DFT results

compound & space group & case & theory & remark & result & lab value \\
\hline
ordered In0.5Al0.5P0.5As0.5 & Pmm2 & - & PBE & - & formation energy -0.4 eV per atom & - \\
MnSn2 & I4/mcm & (101) slab, 4.1 Å thick & CHGNet 0.3.0 (machine-learned potential) & - & surface energy 0.5 J/m² & - \\
CrFe2 & - & (10-10) thin film, ~10 Å thick ({211} of the parent cubic lattice), outermost Fe replaced by Ni & PBEsol & - & mean distance to the nearest neighbour 2.358 Å; height between the outermost atoms 8.890 Å; distance from a replaced site to the nearest atom of the rest of the film 2.315 Å & - \\
Si & C2/m & - & PBEsol & - & volume 21 Å³ per atom & Si (Fd-3m): volume 20.02 Å³/atom (diffraction) \\
Ga4Al3Sb7 & Cm & - & PBE0 & - & theoretical widest gap near the Fermi level 2.215 eV; theoretical gap between filled and empty levels 2.215 eV & - \\
Ba3Ti2O7 & Fmm2 & - & r2SCAN0 & - & theoretical widest gap near the Fermi level 4.770 eV; theoretical gap between filled and empty levels 4.770 eV & - \\
PtNiTe2 & P-3m1 & (10-10) slab, 3.6 Å thick & PBE & - & density of states within about 0.2 eV of the Fermi level 0.490 states/eV per atom & - \\
HgZn3Se4 & Cm & - & r2SCAN & - & volume 24 Å³ per atom & - \\
2H-AlP & - & (11-20) slab, 7.8 Å thick & PBEsol+D3(BJ) & doubtful: it includes the strain energy of another functional's geometry & surface energy 1.1 J/m² & - \\
Ge5C3 & P-43m & - & MACE-MPA-0 (machine-learned potential) & - & volume 15 Å³ per atom & - \\
Na2AgCu3Cl6 & P31m & - & PBE+rVV10L & doubtful: it includes the strain energy of another functional's geometry & formation energy -0.9 eV per atom & - \\
Ru2Pt & Immm & - & PBEsol & - & lattice constant a 2.694 Å; lattice constant b 3.785 Å; lattice constant c 8.160 Å; density 15.86 g/cm³; mean distance to the nearest neighbour 2.638 Å; shortest distance between two atoms 2.629 Å & - \\